[DFT-HSE06] Ag2RaGeS4 (I222): computed smallest direct band-gap energy Eg,dir = 1.98 eV
[DFT-HSE06] NaMgAs (sodium magnesium arsenide) (P4/nmm): computed smallest direct band-gap energy Eg,dir = 1.82 eV
[DFT-HSE06] Cs2SnTe3 (cesium tin telluride) (P2_1/c): computed smallest direct band-gap energy Eg,dir = 1.53 eV
[r2SCAN+rVV10] K3SbSeS3 (R3c): computed smallest direct band-gap energy Eg,dir = 2.40 eV
[DFT-HSE06] CaZnBr4 (calcium zinc bromide) (Pnma): computed smallest direct band-gap energy Eg,dir = 4.85 eV, computed electronic band gap Eg with SOC included = 4.75 eV
[DFT-HSE06] α-GeSe (Pnma): computed smallest direct band-gap energy Eg,dir = 0.37 eV, computed electronic band gap Eg with SOC included = 0.31 eV; vs observed: smallest direct gap = 1.15 eV (single crystal, room-temperature absorption), band gap = 1.2 eV (optical)
[DFT-HSE06] CdSnP2 (cadmium tin phosphide) (P-4m2): computed smallest direct band-gap energy Eg,dir = 0.71 eV, computed electronic band gap Eg with SOC included = 0.69 eV, density = 4.79 g/cm3, decomposition energy ΔEd (compound minus competing phases) = 25 meV per atom; vs observed: CdSnP2 (I-42d): band gap = 1.23 eV (77 K, direct, A transition, photoluminescence); CdSnP2 (chalcopyrite, I-42d): band gap = 1.17 eV (298 K, direct), density = 4.853 g/cm³ (X-ray)
[DFT-HSE06] Be2SiC2 (Ibca): computed smallest direct band-gap energy Eg,dir = 1.65 eV
[DFT-HSE06] orthorhombic antimony selenide: computed smallest direct band-gap energy Eg,dir = 1.44 eV; vs observed: smallest direct gap = 1.17 eV (orthorhombic, 298 K)
[DFT-HSE06] Ga2CdHg3Mg2Cu2Te10 (C2): computed smallest direct band-gap energy Eg,dir = 1.16 eV
[DFT-HSE06] CsRbCa2H6 (cesium rubidium calcium hydride) (Fm-3m): computed smallest direct band-gap energy Eg,dir = 4.37 eV
[DFT-HSE06] CoIrSb6 (cobalt iridium antimonide) (Pmmn): computed smallest direct band-gap energy Eg,dir = 0.61 eV, computed electronic band gap Eg with SOC included = 0.58 eV
[DFT-HSE06] MgZnCl4 (magnesium zinc chloride) (P2_1/c): computed smallest direct band-gap energy Eg,dir = 5.97 eV
[HSE06+D3] Sb2O7Se2 (Imm2): computed smallest direct band-gap energy Eg,dir = 4.83 eV, density = 4.21 g/cm3, decomposition energy ΔEd (compound minus competing phases) = 125 meV per atom
[DFT-r2SCAN] delafossite AgLuO2 (R-3m): computed smallest direct band-gap energy Eg,dir = 3.27 eV
[HSE06+D3] CaGa2Te4 (calcium gallium telluride) (R-3m): computed smallest direct band-gap energy Eg,dir = 0.27 eV, density = 5.28 g/cm3, decomposition energy ΔEd (compound minus competing phases) = 103 meV per atom